DFT results

According to PBEsol, HfIrRhIn (I-4m2) has a bulk modulus of 209 GPa.
At the r2SCAN level, BeZnSeTe (P3m1) shows a formation energy of -0.7 eV per atom.
At the PBEsol level, TiRuAgPt (Pmmm) shows a Poisson's ratio (Hill average) of 0.301, a longitudinal speed of sound in a polycrystal of 5.323 km/s, a transverse speed of sound in a polycrystal of 2.841 km/s and an elastic Debye temperature of 385.3 K.
At the PBEsol level, La3C (R-3m) shows a volume of 28 Å³ per atom.
Experimentally, V (Im-3m) has a volume of 13.85 Å³/atom (diffraction). At the r2SCAN level, V (Fm-3m) shows a volume of 14 Å³ per atom.
According to PBEsol, Ba4Si2Se3S5 (P1) (remark: doubtful) has a hole mass (harmonic mean over directions) of 0.475 m_e.
According to PBEsol, Be2Cd2Se3Te (Pm) has a formation energy of -0.4 eV per atom.
At the PBEsol level, W4V2CN5 (P3m1) (remark: without LO-TO splitting) shows a highest zone-center phonon of 772 cm⁻¹.